Calculated properties

- AlSc$_{2}$N$_{3}$ [Pmmm]: r2SCAN meta-GGA (remark: without LO-TO splitting) highest optical phonon frequency at Γ 754 cm⁻¹
- Ni$_{2}$Co$_{2}$Cr [C2/m]: r2SCAN meta-GGA (remark: doubtful) net spin moment 0.40 Bohr magnetons per atom
- AlNi$_{2}$Mo [P4/mmm]: DFT-LDA DOS near E$_{F}$ (about ±0.2 eV) 0.757 states/eV per atom, mean carrier speed at the Fermi energy 3.941 10⁵ m/s
- IrCoBaAs$_{2}$ [F222]: PBEsol+SOC (remark: doubtful: it includes the strain energy of another functional's geometry) energy relative to the composition-weighted average of BaIr$_{2}$As$_{2}$ and BaCo$_{2}$As$_{2}$ in their I4/mmm forms 10.96 meV per atom
- Mo$_{2}$VTiO$_{6}$ [R3]: PBEsol+DMFT maximum PM-phase persistent d-shell moment 2.237 μ_B, maximum equal-time d-shell moment 2.537 μ_B
- AlGa$_{5}$N$_{5}$As [P3m1]: r2SCAN+rVV10 cell volume per atom 12.8 Å^3/atom
- CdBa$_{2}$As$_{2}$ [Cmc2$_{1}$]: PBE0 computed band gap 1.63 eV
- B$_{7}$As$_{2}$Sb$_{5}$ [R3m]: GGA-PBEsol enthalpy of formation 0.30 eV atom⁻¹
- PtKCsH$_{2}$ [R3m]: HSE06 hybrid DFT cell volume per atom 29.4 Å^3/atom
- ZnNiRuY$_{2}$ [Imm2]: MACE-MPA-0 (machine-learned potential) cell volume per atom 19.6 Å^3/atom
- 1T-TiSe$_{2}$ [P-3m1], +1.2% uniaxial strain along [11-20]: r2SCAN+D3(BJ) cell volume per atom 21.9 Å^3/atom; vs lab value: unstrained TiSe2 (P-3m1): volume = 21.80 Å³/atom (diffraction)
- NaLi5Cl3Br3 [P1]: r2SCAN meta-GGA enthalpy of formation -1.93 eV atom⁻¹
- ZnCd$_{2}$BeS$_{4}$ [R3m], -2.4% uniaxial strain along [11-20]: DD-RSH-CAM computed minimum direct band gap 2.996 eV
- MgZn3Si2S8 [R-3m]: PET-OMat-S (machine-learned potential) shear modulus (VRH average) 34.72 GPa, E$_{VRH}$ 90.86 GPa, largest normal-mode wavenumber at the simulation cell's Brillouin-zone center 430.8 cm⁻¹, energy relative to the composition-weighted average of Mg$_{2}$SiS$_{4}$ and Zn$_{2}$SiS$_{4}$ in their Fd-3m forms 1.510 meV per atom, Poisson's ratio (Hill) 0.308, aggregate compressional wave velocity V$_{P}$ 6.052 km/s
- YAP (AlYO$_{3}$), -1.2% uniaxial strain along [100]: rMS-RPBEl cell volume per atom 10.4 Å^3/atom; vs lab value: unstrained AlYO3 (P63/mmc): volume = 12.34 Å³/atom (diffraction)
- NiBa$_{2}$Si$_{3}$ [Pmm2]: HSE06 hybrid DFT (remark: without LO-TO splitting) highest optical phonon frequency at Γ 419 cm⁻¹